Computed values

Calculations on Cu2ZnSiO4 (I-4) with HSEsol yield a volume of 10.9 Å^3/atom.
Calculations on AuPd2Sn (I-4m2) with r2SCAN meta-GGA yield a DOS within ~0.2 eV of EF of 0.399 states/eV per atom, a Fermi-surface average of vF of 7.753 10⁵ m/s, a directionally averaged bare plasma frequency of 6.280 eV, an unscreened plasma energy in the basal plane of 5.908 eV, an ωp ∥ c of 6.966 eV and a ρ0λ averaged over transport directions of 10.84 10⁻¹⁶ Ω m².
Calculations on Zn3Ga3Sb2AsS3 (Cm) with SCAN+rVV10 (remark: doubtful: it includes the strain energy of another functional's geometry) yield a ΔHf of -0.49 eV per atom.
Calculations on ZrCuPdAl (F-43m) with GGA-PBEsol yield an electron-phonon resistivity at 300 K of 46.8 micro-ohm cm.
Calculations on zirconium(IV) carbide (ZrC) (P6/mmm) with r2SCAN meta-GGA yield a volume of 13.7 Å^3/atom. In the lab, ZrC (Fm-3m) shows a volume of 12.98 Å³/atom (298 K, diffraction).
Calculations on Hg4PbSe4Te (Imm2) with MACE-MPA-0 (machine-learned potential) (remark: without LO-TO splitting) yield a top zone-centre optical mode of 145 cm-1.
Calculations on SnPtO4 (I4_1md) with rSCAN (remark: doubtful: it includes the strain energy of another functional's geometry) yield a ΔHf of -1.29 eV per atom.
With GGA-PBEsol, we obtain for TiMoCu (P4/nmm) a volume of 14.2 Å^3/atom.
Calculations on MgSc2Sn (P4/mmm) with HSE06 hybrid DFT yield a ΔHf of -0.45 eV per atom.
Calculations on Ag3Al (P-6m2) with rSCAN yield a DOS within ~0.2 eV of EF of 0.207 states/eV per atom and a Fermi-surface average of vF of 10.91 10⁵ m/s.
Calculations on Sr2CAs2ClBr (Cm) (-1% uniaxial strain along [010]) with HSE06 hybrid DFT yield a calculated smallest valence-to-conduction band gap at the same k-point of 1.971 eV, an elastic strain energy of 0.161 meV atom⁻¹ and a uniaxial stress (+ tensile, − compressive) of -0.171 GPa.
With PBEsol+U, we obtain for ZnHfS2O (Cc) a volume of 16.7 Å^3/atom.
Calculations on Ba2SrCdS4 (P2/m) with MS-B86bl yield an electron effective mass m* of 0.27 m_e.
With HSE06 hybrid DFT, we obtain for GaAl3AsP3 (P3m1) a calculated energy gap of 2.04 eV.
Calculations on Ba2ZnH6 (P-3m1) (+2.4% biaxial strain in the (0001) plane) with r2SCAN meta-GGA yield an out-of-plane strain normal to (0001) of -1.120 %.
With r2SCAN meta-GGA, we obtain for lanthanum orthotantalate (LaTaO4) (I4_1/amd) an average κL at 300 K of 5.495 W/(m K), an in-plane (⊥ c) lattice thermal conductivity at 300 K of 4.771 W/(m K), a c-axis phonon thermal conductivity κph at T = 300 K of 6.944 W/(m K) and an average κL at 300 K (isotopically pure) of 5.498 W/(m K).
Calculations on GaAl3BAs5 (R3m) (+1.5% equibiaxial strain in (0001)) with HSE06 hybrid DFT yield a calculated smallest valence-to-conduction band gap at the same k-point of 0.849 eV, an elastic strain energy of 5.030 meV atom⁻¹ and a direction-averaged in-plane stress σip (positive for tension) of 2.489 GPa.
Calculations on burnt lime (CaO) (P6_3/mmc) with PBEsol+D3(BJ) yield a calculated energy gap of 3.11 eV. Measurements on CaO (rocksalt, Fm-3m) find a band gap of 6.9 eV.
Calculations on Pt3S4TeSe (Cm) with HSE06+D3(BJ) (remark: doubtful: it relaxed to a cell whose proportions differ from the given one's by over 8%) yield a ΔH_mix relative to Pt3S4Te2 (C2/m) and Pt3S4Se2 (C2/m) of 2.929 meV atom⁻¹.
Calculations on Bi3O4I (P4/mmm) with CAM-B3LYP yield a calculated energy gap of 4.74 eV.
Calculations on W2Al2S7O (Imm2) with r2SCAN meta-GGA yield a ΔHf of -0.90 eV per atom.
With HSE06 hybrid DFT, we obtain for Sr2IrPtGe6 (Amm2) a DOS within ~0.4 eV of EF of 0.258 states/eV per atom and a ΔH_mix relative to SrIrGe3 (I4mm) and SrPtGe3 (I4mm) of -7.637 meV atom⁻¹.
With MACE-MPA-0 (machine-learned potential), we obtain for TiPdCoGa (F-43m) (remark: doubtful: the cell is unstable against strain in DFT) a polycrystalline longitudinal elastic wave velocity vl of 4.952 km/s, a transverse acoustic velocity vT in polycrystalline form of 1.712 km/s and a Debye temperature ΘD from the average sound velocity of 241.9 K.
Calculations on La2CoNiSe6 (R-3) with r2SCAN+rVV10 yield a volume of 21.3 Å^3/atom.
Calculations on ordered SrS0.5Se0.5 (P4/mmm) with PET-OMAD-S (machine-learned potential) yield a ΔHf of -2.13 eV per atom.
With PBEsol+DMFT, we obtain for TaRu5Al4 (P4/mmm) a calculated energy gap of 0.00 eV.
With HSE06 hybrid DFT, we obtain for Cs2K2OCl2 (I4/mmm) a calculated energy gap of 2.51 eV.
With HSE06 hybrid DFT, we obtain for Ba2Y2Zn3Ag5 (P1) a ΔHf of -0.22 eV per atom.
Calculations on Y4InAl (P-6m2) (on the lattice of Sc4InAl) with r2SCAN meta-GGA (remark: without LO-TO splitting) yield a top zone-centre optical mode of 319 cm-1.
With PET-OMAD-S (machine-learned potential), we obtain for Tl2SeI4 (I4/mmm) (remark: without LO-TO splitting) a top zone-centre optical mode of 153 cm-1.
With r2SCAN+rVV10, we obtain for CoNiIn2 (P4/mmm) a net spin moment of 0.29 μB per atom.
Calculations on Zn4AsPN6 (Cm) (+1% equibiaxial strain in (010)) with HSE06+BSE yield an index of refraction at 589 nm (excitons included) of 2.405.